Simulation summary

- orthorhombic Rb4Pd intermetallic (space group Pmmn, no. 59): r²SCAN+rVV10 magnetization M 0.00 Bohr magnetons per atom
- Li4CuZnSi2 (space group P-4m2): r2SCAN magnetization M 0.00 Bohr magnetons per atom
- cubic calcium indium fluoride CaIn3F8 (space group Pm-3m, no. 221): r²SCAN+rVV10 magnetization M 0.00 Bohr magnetons per atom
- Hf2Zr3Pt3 (space group P63/mcm): r2SCAN magnetization M 0.00 Bohr magnetons per atom
- monoclinic strontium thorium vanadium oxide SrThV2O6 (space group P21/m, no. 11): r²SCAN+U magnetization M 0.00 Bohr magnetons per atom
- stibioclaudetite (SbAsO3): r²SCAN+rVV10 magnetization M 0.00 Bohr magnetons per atom
- tetragonal Au4SiO8 (space group P-4m2, no. 115): r²SCANh magnetization M 0.00 Bohr magnetons per atom
- monoclinic BaCa4Ge2N6 (space group C2/m, no. 12): r2SCAN magnetization M 0.00 Bohr magnetons per atom
- rhombohedral Ta3CN (space group R3m, no. 160): PBEsol magnetization M 0.00 Bohr magnetons per atom
- monoclinic indium aluminum nitride InAl4N5 (space group P21, no. 4): r²SCAN+rVV10 magnetization M 0.00 Bohr magnetons per atom
- Pb2MgWO6 (space group Pa-3): r2SCAN magnetization M 0.00 Bohr magnetons per atom
- tetragonal Mg2Zn2Te3I2 (space group I-4m2, no. 119): r²SCAN+rVV10 magnetization M 0.00 Bohr magnetons per atom
- rhombohedral zinc beryllium sulfide ZnBeS2 (space group R3m, no. 160): r²SCAN+rVV10 magnetization M 0.00 Bohr magnetons per atom
- monoclinic Li3Ag4Fe2Cr3O16 (space group Cm, no. 8): r²SCAN+U (remark: the magnetic order is undecided) magnetization M 0.04 Bohr magnetons per atom
- orthorhombic PN2H (space group P212121, no. 19): r²SCAN+rVV10 magnetization M 0.00 Bohr magnetons per atom
- orthorhombic SrB2O4 (space group Pbcn, no. 60): r2SCAN magnetization M 0.00 Bohr magnetons per atom
- monoclinic zinc beryllium sulfide Zn3Be2S5 (space group Cm, no. 8): r2SCAN magnetization M 0.00 Bohr magnetons per atom
- orthorhombic Ge2Se3 (space group Cmcm, no. 63): r²SCAN+rVV10 magnetization M 0.00 Bohr magnetons per atom
- tetragonal strontium zinc bismuth hydride SrZnBiH (space group P4/nmm, no. 129): HSE06 magnetization M 0.00 Bohr magnetons per atom
- Si2S3 (space group R-3): r²SCAN+rVV10 magnetization M 0.00 Bohr magnetons per atom
- tetragonal Li4TeO5 (space group I4/m, no. 87): r2SCAN magnetization M 0.00 Bohr magnetons per atom
- hexagonal potassium titanium bismuth telluride K3Ti3Bi5Te (space group P-6m2, no. 187): r²SCAN+rVV10 (remark: the magnetic order is undecided) magnetization M 0.03 Bohr magnetons per atom
- rhombohedral GeSe (space group R3m, no. 160): r2SCAN magnetization M 0.00 Bohr magnetons per atom
- rhombohedral Fe3Ni2 intermetallic (space group R-3m, no. 166): r2SCAN magnetization M 2.04 Bohr magnetons per atom; vs measured: Fe0.6Ni0.4 (alloy, Fm-3m): saturation moment per atom 1.78 μB (magnetisation)